compound; space group; case; measured; method; remark; result
trigonal NiCo₂Sn₂; P3m1, trigonal; -; -; HSE06; -; incompressibility 155 GPa
tetragonal Al₂B₃N₅; I4̄m2, tetragonal; at 4 gigapascals; -; PBEsol; -; "softest optical mode frequency at q = 0 (negative if unstable) 203.5 cm^-1; average electronic part of the relative permittivity 4.795; mean long-wavelength refractive index 2.190; birefringence Δn (ne − no) -0.016"
orthorhombic Si₂CGe; Pmn2₁, orthorhombic; ε_[010] = +1.2%, uniaxial; -; PBEsol; -; V/N 14.6 Å³ per atom
tetragonal NbMnRu₂; P4/mmm, tetragonal; -; -; optB88-vdW+SOC; -; "average DOS within approximately ±0.2 eV of the Fermi level 0.591 states/eV per atom; maximum local spin moment 3.283 μ_B; max. abs. orbital moment on a single atom 0.033 μ_B"
rhombohedral ordered In₀.₇₅Al₀.₂₅P₀.₅As₀.₅; R3m, rhombohedral; -; -; PBEsol; -; softest optical mode frequency at q = 0 (negative if unstable) 39.73 cm^-1
monoclinic CdBr₃; C2, monoclinic; -; -; WC; doubtful: it includes the strain energy of another functional's geometry; E_form -0.74 eV/atom
hexagonal LaAlSn; P6̄m2, hexagonal; -; -; r2SCAN; -; V/N 26.8 Å³ per atom
alpha-lithium oxide; -; ε_[001] = +4.5%, uniaxial; unstrained Li2O (Fm-3m): volume = 8.22 Å³/atom (diffraction); PBEsol; -; V/N 8.3 Å³ per atom
D019 YMg3; P63/mmc; -; -; HSE06; -; V/N 25.2 Å³ per atom
cubic ordered Sc₃Si₀.₅Ge₀.₅C; Fm3̄m, cubic; -; -; LDA; doubtful: it includes the strain energy of another functional's geometry; enthalpy of mixing ΔH_mix from the Pm3̄m end members Sc₃SiC and Sc₃GeC 0.006 meV atom⁻¹
orthorhombic Ta₂AlCo₅; C222, orthorhombic; -; -; OFR2; -; net spin moment 0.31 μB/atom
Nb4Ru2Mo3; P-3m1; -; -; PBEsol; -; theoretical bandgap 0.00 eV